crystal; symmetry; system; theory; remark; result; measured
GaSSeTl; P3m1; atomically thin sheet, 1 layer; PBE+D3(BJ); -; "mean nearest-neighbour distance 2.539 Å; z_max − z_min of the atomic positions 5.120 Å; lattice parameter a 3.836 Å"; -
F10NaSb3; P63; -; DFT (PBEsol); -; "theoretical width of the largest electronic gap close to EF 4.915 eV; theoretical electronic gap between occupied and empty levels 4.915 eV"; optical gap 5.0 eV (at an unstated temperature)
SnCuO2; P4mm; sheet, 1 layer; r2SCAN+D3(BJ); doubtful; electron work function 5.3 eV; -
orthorhombic AsCr(010) surface; -; 5.4 Å film; DFT (r2SCAN); -; "N(E) within ~0.4 eV of EF 0.392 states/eV per atom; spin polarisation in the vicinity of the Fermi level 73.31 %; largest atomic spin magnetic moment 3.170 μ_B"; -
Si11Sn; P3m1; phosphorus substitutional on silicon (site 7 of 11), 1 in 44; DFT (r2SCAN); doubtful; "total spin magnetic moment of the cell 0.335 μ_B; largest atomic spin magnetic moment 0.016 μ_B"; -
C2GeSi2Sn; Cm; -; DFT (PBEsol); -; "lattice parameter a 15.80 Å; b-axis length 3.558 Å; lattice constant c 6.558 Å; calculated density 4.971 g cm⁻³; mean nearest-neighbour distance 2.022 Å; β angle of the conventional unit cell 100.1 deg"; -
SnGeSSe; Pm; neutral S vacancy (next to 1 Ge and 2 Sn), 32-atom cell, from the pure elements; rVV10; -; defect formation enthalpy ΔHf 2.4 eV; -
AlAsGaN; P3m1; -; PBE+D4; doubtful; N(E) within ~0.4 eV of EF 0.119 states/eV per atom; -
AlN2Sc(11-20) surface; R-3m; 7.6 Å film; DFT (PBEsol); -; "mean nearest-neighbour distance 2.011 Å; extent of the slab's atomic coordinates along the surface normal 6.142 Å; min. internuclear distance 1.937 Å"; -
Fe3Co; Cmmm; (010) surface, 6.0 Å film; DFT (r2SCAN); -; electron work function 4.9 eV; -
TiSiC2; P63mc; -; PET-OMat-S+D3(BJ) (machine-learned potential); -; bulk modulus K 185 GPa; -
α-cristobalite O2Si; -; -; DFT (LDA); -; mean atomic volume 14 Å3/atom; volume 14.27 Å³/atom (diffraction)
MoS2Se2Ta; P-6m2; phosphorus substitutional on sulfur, 1 in 8; DFT (LDA); doubtful: it includes the strain energy of another functional's geometry; substitutional energy 1.8 eV; -
Al5As2P3(11-20) surface; R3m; 5.9 Å film; DFT (PBE); doubtful: it includes the strain energy of another functional's geometry; specific surface energy 0.9 J/m^2; -
Cr2F8LiNa; Immm; -; DFT (PBE); -; largest atomic spin magnetic moment 3.010 μ_B; -
Al2Ga3P5(11-20) surface; R3m; 5.8 Å film; optB88-vdW; doubtful: it includes the strain energy of another functional's geometry; specific surface energy 1.1 J/m^2; -
Cs2MnTe2; C2/c; K substituting for Cs, 1 in 12; r2SCAN+rVV10; -; "total spin magnetic moment of the cell 0.000 μ_B; largest atomic spin magnetic moment 4.352 μ_B"; -
NiIn2; I4/mcm; (101) surface, 6.3 Å film; DFT (r2SCAN); -; electron work function 4.3 eV; -
In5GaSe6; -; sheet; DFT (PBEsol); -; "mean nearest-neighbour distance 2.578 Å; z_max − z_min of the atomic positions 5.245 Å; lattice parameter a 6.848 Å; avg. distance from In to its 4 NNs 2.664 Å; avg. distance from Ga to its 4 NNs 2.509 Å"; -
GeO2; -; (101) film, about 7 Å thick, with Se for the outermost O; LAK; -; theoretical band-gap energy 1.1 eV; -
trigonal Te; -; -; r2SCAN+D3(BJ); -; "lattice parameter a 4.492 Å; lattice constant c 5.924 Å; calculated density 6.141 g cm⁻³; mean nearest-neighbour distance 2.840 Å; avg. distance from Te to its 2 NNs 2.840 Å"; a = 4.45, c = 5.91 Å (298 K), density 6.25 g/cm³ (hexagonal chains, 298 K)
SnSi4C5; R3m; -; DFT (r2SCAN); -; "theoretical width of the largest electronic gap close to EF 0.694 eV; theoretical electronic gap between occupied and empty levels 0.694 eV"; -
AlN5Sc4(110) surface; I4/mmm; 4.5 Å film; DFT (PBE); -; electron affinity χ 2.7 eV; -
Ni3Pd; -; film with its surfaces parallel to the (110) planes, about 8 Å thick ({111} on the underlying cubic axes); DFT (PBE); -; electron work function 5.1 eV; -
LaTeF; P4/nmm; (100) surface, 8.5 Å film; PBE+D3(BJ); -; electron affinity χ 3.4 eV; -
CoRh(010) surface; Amm2; 7.4 Å film; DFT (PBEsol); -; "DOS at EF 1.547 states/eV per atom; spin polarisation in the vicinity of the Fermi level -31.73 %; largest atomic spin magnetic moment 1.922 μ_B"; -
AlPdZn(110) surface; F-43m; 8.3 Å film; DFT (PBE); doubtful: it includes the strain energy of another functional's geometry; specific surface energy 0.9 J/m^2; -
Hf4C3N; Pm-3m; Ta substituting for Hf (next to 6 C), 1 in 16; rSCAN; doubtful: it includes the strain energy of another functional's geometry; substitutional energy 0.7 eV; -
AsBr2Ca2PSr2; I4/mmm; -; PET-OMAD-S+D3(BJ) (machine-learned potential); -; "VRH shear modulus G 28.31 GPa; modulus of elasticity (Hill average) 71.01 GPa; Γ-point frequency of the computational cell's topmost phonon branch 249.4 cm^-1; energy relative to the composition-weighted average of SrCaAsBr and SrCaPBr in their P4/mmm forms -0.178 meV per atom; νH 0.254; aggregate compressional wave velocity VP 4.588 km s⁻¹"; -
monoclinic AsGe; C2/m; atomically thin sheet, 2 layers; DFT (LDA); doubtful; energy of cleavage 0.4 J/m^2; -
GeN8Si5; Pm; neutral nitrogen vacancy (site 8 of 8), 28-atom cell; DFT (r2SCAN); doubtful: the k-mesh, or the interpolation on it, may be too coarse; total spin magnetic moment of the cell 0.499 μ_B; -
skippenite (Bi2Se2Te); R-3m; atomically thin sheet, 1 layer; PBE+D3(BJ); -; harmonic mean of the directional hole effective masses 0.710 mₑ; -